Calculated properties

Calculations on Ga3AsPN [P21] with PET-OMat-S (machine-learned potential) yield a shear modulus (VRH average) of 55.48 GPa, an isotropic Young's modulus in the Voigt–Reuss–Hill (VRH) scheme of 137.6 GPa, a maximum zone-centre vibrational frequency of the computational cell of 523.0 cm^-1, a ΔE_mix vs. Cmc21 Ga3P2N and Cmc21 Ga3As2N of 3.243 meV atom⁻¹, a Poisson's ratio from the Hill-averaged bulk and shear moduli of 0.240 and an empirically predicted hardness HV of 8.377 GPa.

Calculations on PtAu [P4/mmm] with EAM (force field) yield a shear modulus (VRH average) of 40.97 GPa, an isotropic Young's modulus in the Voigt–Reuss–Hill (VRH) scheme of 115.0 GPa, an enthalpy of mixing ΔH_mix with respect to pure Fm-3m gold and Fm-3m platinum of 47.12 meV atom⁻¹, a Poisson's ratio from the Hill-averaged bulk and shear moduli of 0.403, a longitudinal wave speed cL in a polycrystal of 3.634 km s⁻¹ and a vt (polycrystal) of 1.465 km s⁻¹.

With PET-MAD-S 1.6 (machine-learned potential), we obtain for Zr2ScCN2 [P3m1] a shear modulus (VRH average) of 150.1 GPa, an isotropic Young's modulus in the Voigt–Reuss–Hill (VRH) scheme of 360.6 GPa, an elastic tensor component C11 of 409.7 GPa, an elastic tensor component C12 of 102.3 GPa, an elastic tensor component C13 of 102.4 GPa and an elastic tensor component C33 of 378.4 GPa.

Calculations on rhombohedral As with r2SCAN+D3(BJ) yield a shear modulus (VRH average) of 32.31 GPa, an isotropic Young's modulus in the Voigt–Reuss–Hill (VRH) scheme of 78.04 GPa, an elastic tensor component C11 of 145.7 GPa, an elastic tensor component C12 of 45.94 GPa, an elastic tensor component C13 of 29.46 GPa and an elastic tensor component C33 of 29.94 GPa. Experimentally, it has a Young's modulus of 75.8 GPa, a C11 of 130 GPa (trigonal, single crystal, 298 K), a C12 of 30.3 GPa (single crystal, ultrasonic pulse echo), a C13 of 64.3 GPa (trigonal, single crystal, 298 K) and a C33 of 58.7 GPa (trigonal, single crystal, 298 K).

With PBEsol, we obtain for SiC3 [P-4m2] a shear modulus (VRH average) of 264.0 GPa, an isotropic Young's modulus in the Voigt–Reuss–Hill (VRH) scheme of 607.2 GPa, a Poisson's ratio from the Hill-averaged bulk and shear moduli of 0.150, a longitudinal wave speed cL in a polycrystal of 13.84 km s⁻¹, a vt (polycrystal) of 8.878 km s⁻¹ and a ΘD (elastic) of 1455 K.

Calculations on Ga6N5As [P3m1] with GFN1-xTB (tight binding) yield a shear modulus (VRH average) of 37.95 GPa, an isotropic Young's modulus in the Voigt–Reuss–Hill (VRH) scheme of 98.96 GPa, an elastic tensor component C11 of 141.6 GPa, an elastic tensor component C12 of 54.78 GPa, an elastic tensor component C13 of 48.87 GPa and an elastic tensor component C33 of 169.9 GPa.

Calculations on TaN [I41md] with PBE yield a shear modulus (VRH average) of 252.6 GPa, an isotropic Young's modulus in the Voigt–Reuss–Hill (VRH) scheme of 606.0 GPa, an elastic tensor component C11 of 731.1 GPa, an elastic tensor component C12 of 156.1 GPa, an elastic tensor component C13 of 148.1 GPa and an elastic tensor component C33 of 661.3 GPa. Experiment gives TaN (hcp) a Young's modulus of 575.6 GPa.

With PET-MAD-S 1.6 (machine-learned potential), we obtain for WMoGeSi3 [Cm] a shear modulus (VRH average) of 163.8 GPa, an isotropic Young's modulus in the Voigt–Reuss–Hill (VRH) scheme of 380.4 GPa and a Poisson's ratio from the Hill-averaged bulk and shear moduli of 0.161.

Calculations on PtNiCuAl3 [R3m] with PET-OMat-S (machine-learned potential) yield a shear modulus (VRH average) of 16.49 GPa, an isotropic Young's modulus in the Voigt–Reuss–Hill (VRH) scheme of 47.01 GPa, an elastic tensor component C11 of 125.4 GPa, an elastic tensor component C12 of 88.93 GPa, an elastic tensor component C13 of 95.12 GPa and an elastic tensor component C33 of 145.1 GPa.

Calculations on Ni3Pd2 [I4/mmm] with MEAM (force field) yield a shear modulus (VRH average) of 70.32 GPa, an isotropic Young's modulus in the Voigt–Reuss–Hill (VRH) scheme of 187.5 GPa, an elastic tensor component C11 of 317.2 GPa, an elastic tensor component C12 of 108.2 GPa, an elastic tensor component C13 of 153.4 GPa and an elastic tensor component C33 of 228.8 GPa.

With MACE-MPA-0 (machine-learned potential), we obtain for Nb3Zr2SiCN3 [Cm] (remark: doubtful: it relaxed to a cell whose proportions differ from the given one's by over 8%) a shear modulus (VRH average) of 80.71 GPa, an isotropic Young's modulus in the Voigt–Reuss–Hill (VRH) scheme of 215.0 GPa, a maximum zone-centre vibrational frequency of the computational cell of 546.1 cm^-1 and a ΔE_mix vs. Cm Zr2Nb3C2N3 and Cm Zr2Nb3Si2N3 of 117.0 meV atom⁻¹.

Calculations on GaIn3N2As2 [Cmm2] with MACE-MPA-0 (machine-learned potential) yield a shear modulus (VRH average) of 23.15 GPa and an isotropic Young's modulus in the Voigt–Reuss–Hill (VRH) scheme of 63.13 GPa.

Calculations on Cd2Zn4S3Se3 [Cm] with MACE-MPA-0 (machine-learned potential) yield a shear modulus (VRH average) of 22.09 GPa, an isotropic Young's modulus in the Voigt–Reuss–Hill (VRH) scheme of 58.32 GPa, a maximum zone-centre vibrational frequency of the computational cell of 291.5 cm^-1, a Poisson's ratio from the Hill-averaged bulk and shear moduli of 0.320, a longitudinal wave speed cL in a polycrystal of 4.190 km s⁻¹ and a vt (polycrystal) of 2.155 km s⁻¹.

With PBEsol, we obtain for GaAl3N4 [P-43m] a shear modulus (VRH average) of 115.7 GPa, an isotropic Young's modulus in the Voigt–Reuss–Hill (VRH) scheme of 290.7 GPa, a ΔE_mix vs. F-43m GaN and F-43m AlN of 0.704 meV atom⁻¹, a Poisson's ratio from the Hill-averaged bulk and shear moduli of 0.256, an empirically predicted hardness HV of 17.47 GPa and a longitudinal wave speed cL in a polycrystal of 9.382 km s⁻¹.

With MACE-MPA-0 (machine-learned potential), we obtain for NiPdCo2 [R-3m] a shear modulus (VRH average) of 76.95 GPa, an isotropic Young's modulus in the Voigt–Reuss–Hill (VRH) scheme of 202.8 GPa, an elastic tensor component C11 of 325.7 GPa, an elastic tensor component C12 of 141.9 GPa, an elastic tensor component C13 of 108.0 GPa and an elastic tensor component C33 of 305.7 GPa.

With PBEsol, we obtain for zinc blende InP [F-43m] a shear modulus (VRH average) of 31.92 GPa, an isotropic Young's modulus in the Voigt–Reuss–Hill (VRH) scheme of 82.47 GPa, an elastic tensor component C11 of 93.04 GPa, an elastic tensor component C12 of 52.42 GPa, an elastic tensor component C44 of 43.23 GPa and a Poisson's ratio from the Hill-averaged bulk and shear moduli of 0.292. Experiment gives it a shear modulus of 34 GPa, a Young's modulus of 89 GPa, a C11 of 102.2 GPa (single crystal, 298 K), a C12 of 57.6 GPa (cubic ZnS structure), a C44 of 46 GPa (single crystal, 298 K) and a Poisson's ratio of 0.292 (isotropic average of measured elastic constants).

Calculations on NiPdGeSi [P21/m] with PET-OMat-S (machine-learned potential) yield a shear modulus (VRH average) of 48.83 GPa and an isotropic Young's modulus in the Voigt–Reuss–Hill (VRH) scheme of 130.6 GPa.

Calculations on Ag3Cu2Mg3 [C222] with EAM (force field) (remark: doubtful: it relaxed to a cell whose proportions differ from the given one's by over 8%) yield a shear modulus (VRH average) of 22.68 GPa, an isotropic Young's modulus in the Voigt–Reuss–Hill (VRH) scheme of 62.42 GPa, a maximum zone-centre vibrational frequency of the computational cell of 369.8 cm^-1, a ΔE_mix vs. C222 Mg3Cu5 and C222 Mg3Ag5 of 3.598 meV atom⁻¹, a Poisson's ratio from the Hill-averaged bulk and shear moduli of 0.376 and a longitudinal wave speed cL in a polycrystal of 4.310 km s⁻¹.

Calculations on VHfO4 [Pc] with PBE yield a shear modulus (VRH average) of 84.50 GPa, an isotropic Young's modulus in the Voigt–Reuss–Hill (VRH) scheme of 221.8 GPa, a highest spin magnetic moment among all atomic sites of 0.995 Bohr magnetons, a Poisson's ratio from the Hill-averaged bulk and shear moduli of 0.312, a longitudinal wave speed cL in a polycrystal of 6.405 km s⁻¹ and a vt (polycrystal) of 3.345 km s⁻¹.

Calculations on AgCdAsO4 [Cmcm] with MACE-MPA-0 (machine-learned potential) yield a shear modulus (VRH average) of 25.02 GPa, an isotropic Young's modulus in the Voigt–Reuss–Hill (VRH) scheme of 68.63 GPa and a maximum zone-centre vibrational frequency of the computational cell of 777.1 cm^-1.

With MACE-MPA-0+D3(BJ) (machine-learned potential), we obtain for Al4AsP3 [P-43m] a shear modulus (VRH average) of 42.25 GPa, an isotropic Young's modulus in the Voigt–Reuss–Hill (VRH) scheme of 111.2 GPa, a maximum zone-centre vibrational frequency of the computational cell of 419.1 cm^-1, a ΔE_mix vs. F-43m AlP and F-43m AlAs of 3.331 meV atom⁻¹, a Poisson's ratio from the Hill-averaged bulk and shear moduli of 0.315 and an empirically predicted hardness HV of 6.380 GPa.

With PBEsol, we obtain for HgCdTe2 [P-4m2] (remark: doubtful) a shear modulus (VRH average) of 11.02 GPa, an isotropic Young's modulus in the Voigt–Reuss–Hill (VRH) scheme of 30.37 GPa, a Poisson's ratio from the Hill-averaged bulk and shear moduli of 0.378, a longitudinal wave speed cL in a polycrystal of 2.863 km s⁻¹, a vt (polycrystal) of 1.267 km s⁻¹ and a ΘD (elastic) of 130.9 K.

With MACE-MPA-0 (machine-learned potential), we obtain for beta-Sn3N4 a shear modulus (VRH average) of 36.56 GPa, an isotropic Young's modulus in the Voigt–Reuss–Hill (VRH) scheme of 100.2 GPa, an elastic tensor component C11 of 178.1 GPa, an elastic tensor component C12 of 103.4 GPa, an elastic tensor component C13 of 93.08 GPa and an elastic tensor component C33 of 223.7 GPa. Measurements on Sn3N4 (γ, spinel, Fd-3m) find a shear modulus of 64 GPa (nanoindentation).

With PET-OMat-S (machine-learned potential), we obtain for Nb2Zr3HfC3N3 [Pm] a shear modulus (VRH average) of 148.6 GPa, an isotropic Young's modulus in the Voigt–Reuss–Hill (VRH) scheme of 371.8 GPa, a maximum zone-centre vibrational frequency of the computational cell of 619.6 cm^-1 and a ΔE_mix vs. Pm Hf4Nb2C3N3 and Pm Zr4Nb2C3N3 of 1.156 meV atom⁻¹.